Calculated properties

1. zinc-blende CuCl, chlorine-site selenium (Se_{Cl}), 1 in every 16 substituted: GFN1-xTB (tight binding) computed largest energy gap near the Fermi level 1.604 eV, computed energy gap between occupied and unoccupied states 0.000 eV; vs lab value: undoped CuCl (sphalerite, F-43m): band gap 3.4 eV (4.2 K, direct)
2. c-BP, neutral boron vacancy (V_{B}), 54-atom supercell: HSE03 (remark: doubtful: the moment doesn't fit the electron count, so bands are partly filled on this k-mesh) computed largest energy gap near the Fermi level 0.625 eV, computed energy gap between occupied and unoccupied states 0.000 eV, total spin moment per cell 1.25 μB, maximum local spin moment 0.123 μB; vs lab value: undoped BP (F-43m): band gap 2.1 eV
3. ordered WSe₀.₂₅Te₁.₇₅ in Pm, No. 6, tungsten-site molybdenum (Mo_{W}) (site 1 of 4), 1 in every 8 substituted: revPBE computed largest energy gap near the Fermi level 0.783 eV, computed energy gap between occupied and unoccupied states 0.783 eV
4. Y7TiN8 in Cm, far pair: optB88-vdW computed largest energy gap near the Fermi level 0.212 eV, computed energy gap between occupied and unoccupied states 0.000 eV
5. ordered MoS₁.₅Se₀.₅ in P3m1, No. 156, neutral fluorine interstitial (Fᵢ), 24-atom supercell: SCAN computed largest energy gap near the Fermi level 0.646 eV, computed energy gap between occupied and unoccupied states 0.000 eV; vs lab value: MoS1.5Se0.5 (alloy, P63/mmc): optical gap 1.79 eV (1 layer, photoluminescence)
6. SnSi3C4 in P-43m: HSE06+D3(BJ) computed largest energy gap near the Fermi level 2.545 eV, computed energy gap between occupied and unoccupied states 2.545 eV
7. MgMn₃F₈ in Immm, No. 71, neutral oxygen interstitial (Oᵢ), 24-atom supercell: DFT-PBEsol computed largest energy gap near the Fermi level 1.154 eV, computed energy gap between occupied and unoccupied states 0.070 eV
8. ordered BiSbSe₀.₅Te₂.₅ in Cm, No. 8: r2SCAN+rVV10 computed largest energy gap near the Fermi level 0.311 eV, computed energy gap between occupied and unoccupied states 0.311 eV
9. ordered Sb₂Se₀.₅Te₂.₅ in C2/m, No. 12, neutral antimony vacancy (V_{Sb}) (next to 3 Se and 3 Te), 30-atom supercell: PBE+D3(BJ) computed largest energy gap near the Fermi level 0.285 eV, computed energy gap between occupied and unoccupied states 0.000 eV
10. ordered Sn₀.₅Ge₁.₅SiN₄ in Pm, No. 6: PBE+D3(BJ) computed largest energy gap near the Fermi level 1.961 eV, computed energy gap between occupied and unoccupied states 1.961 eV
11. MoSeTe in P-6m2, No. 187: HSE06@PBE computed largest energy gap near the Fermi level 0.952 eV, computed energy gap between occupied and unoccupied states 0.952 eV
12. CuAu-ordered Ga₀.₅Al₀.₅As: revPBE+D3 computed largest energy gap near the Fermi level 1.178 eV, computed energy gap between occupied and unoccupied states 1.178 eV
13. TaNbO₅ in P2₁/m, No. 11: vdW-DF2 computed largest energy gap near the Fermi level 1.900 eV, computed energy gap between occupied and unoccupied states 1.900 eV
14. ordered Cd₀.₅Zn₁.₅SnO₄ in Imm2, No. 44, neutral interstitial tin (Snᵢ), 28-atom supercell: HSE06@PBE computed largest energy gap near the Fermi level 1.469 eV, computed energy gap between occupied and unoccupied states 1.469 eV
15. ordered In₀.₅Ga₀.₅N in P3m1, No. 156, neutral gallium on the indium site (Ga_{In}), 36-atom supercell: HSE06@PBE computed largest energy gap near the Fermi level 1.433 eV, computed energy gap between occupied and unoccupied states 1.433 eV; vs lab value: In0.5Ga0.5N (alloy, wurtzite, P63mc): band gap 1.75 eV (film, 295 K, optical absorption)
16. α-BiB3O6 in C2, Sn substituting for B (3-fold site), 1 in 12: PBE0 (remark: doubtful) computed largest energy gap near the Fermi level 2.652 eV; vs lab value: undoped BiB3O6 (C2): band gap 4.55 eV (single crystal)